Simulation summary

Formula	Symmetry	Theory	PBEsol volume at 300 K including vibrational effects [Å^3/atom]	experiment
ordered Cs0.5Li0.5Br	P4/nmm	PBEsol, at 300 K with vibrations	33.55	-
Ag2PdY2	I4/mmm	PBEsol, at 300 K with vibrations	20.89	-
L12 scandium trialuminide	-	PBEsol, at 300 K with vibrations	17.12	-
NbPbS2	P63/mmc	PBEsol, at 300 K with vibrations	21.47	-
CrB-type NbB	Cmcm	PBEsol, at 300 K with vibrations	11.31	volume = 11.39 Å³/atom (diffraction)
Rh6LaSr4P6	Im-3m	PBEsol, at 300 K with vibrations	18.51	-
Bi3Zr5As	P63/mcm	PBEsol, at 300 K with vibrations	22.04	-
TlHo	Pm-3m	PBEsol, at 300 K with vibrations	25.96	volume = 26.05 Å³/atom (diffraction)
PdTbP	P63/mmc	PBEsol, at 300 K with vibrations	18.52	-
BaNb2O6	P-3	PBEsol, at 300 K with vibrations	15.49	BaNb2O6 (P21/c): volume = 13.86 Å³/atom (diffraction)
Bi5La3Li	P63/mcm	PBEsol, at 300 K with vibrations	29.57	-
TlYb2	Pnma	PBEsol, at 300 K with vibrations	28.69	volume = 31.13 Å³/atom (diffraction)
ErSi (erbium monosilicide)	Cmcm	PBEsol, at 300 K with vibrations	20.51	volume = 20.52 Å³/atom (diffraction)
TaZr2CN2	P-3m1	PBEsol, at 300 K with vibrations	11.73	-
SnLiSb	R3m	PBEsol, at 300 K with vibrations	25.47	-
Y2S3	C2/m	PBEsol, at 300 K with vibrations	25.23	Y2S3 (P21/m): volume = 23.57 Å³/atom (293 K, diffraction)
B2 MgTb	-	PBEsol, at 300 K with vibrations	26.68	volume = 27.35 Å³/atom (diffraction)
AuAl9	Cmcm	PBEsol, at 300 K with vibrations	17.18	-
SrTaN2	R-3m	PBEsol, at 300 K with vibrations	13.06	-
SrPdH3	Pm-3m	PBEsol, at 300 K with vibrations	11.29	-
ThPrB4C4	P4/m	PBEsol, at 300 K with vibrations	11.04	-
TbNi2In	Fm-3m	PBEsol, at 300 K with vibrations	16.74	-
RuYB2	Pnma	PBEsol, at 300 K with vibrations	12.28	-
Tl2Er3Sm3	Im-3m	PBEsol, at 300 K with vibrations	27.63	-
RuLaB4	Cmmm	PBEsol, at 300 K with vibrations	10.97	-
CoScC2	Amm2	PBEsol, at 300 K with vibrations	10.31	-
Re2Pa	I41/amd	PBEsol, at 300 K with vibrations	18.33	-
SmZn	Pm-3m	PBEsol, at 300 K with vibrations	23.02	volume = 23.76 Å³/atom (diffraction)
Sn4Zr5	P63/mcm	PBEsol, at 300 K with vibrations	21.83	-
PrLi2IBr2	R3m	PBEsol, at 300 K with vibrations	24.58	-
Ga3Ni2Li	Immm	PBEsol, at 300 K with vibrations	12.43	-
SnNi2P	Pnma	PBEsol, at 300 K with vibrations	14.44	-